Simulation summary

With PET-MAD-S 1.6 (machine-learned potential), we obtain for Zr3NbTi2Ge4 (Amm2) (+0.8% biaxial strain in the (100) plane) an E_strain of 1.707 meV per atom and a mean in-plane stress σ_∥ (positive = tensile) of 1.878 GPa.
With r2SCAN+rVV10, we obtain for Ga3N2As (R32) a theoretical band gap of 1.77 eV.
Calculations on Hf3Nb3Pt2 (Pmm2) with PET-OMat-S (machine-learned potential) yield a bulk elastic modulus of 168 GPa.
Calculations on molybdenum diphosphide (C2/m) (+2.4% uniaxial strain along [001]) with HSE06 yield a density of electronic states g(E) within roughly 0.2 eV on either side of the Fermi level of 0.126 states/eV per atom, an E_strain of 8.179 meV per atom and a σ (uniaxial, tension positive) of 8.208 GPa.
With r2SCAN, we obtain for MgCu2-type Ni2Pu a volume of 14.8 A^3/atom. In the lab, it shows a volume of 15.29 Å³/atom (diffraction).
Calculations on CuPbSe3Sn (P21/m) (on the lattice of BaSnCuSe3) with PBEsol yield a density of electronic states g(E) within roughly 0.4 eV on either side of the Fermi level of 0.440 states/eV per atom.
Calculations on A-type diplutonium trioxide (+3.6% uniaxial strain along [11-20], other dimensions held) with PBEsol yield a net magnetic moment μ of 2.00 μB/atom.
Calculations on CdHgPb2Se4 (P3m1) with PBE0 yield a theoretical band gap of 1.75 eV.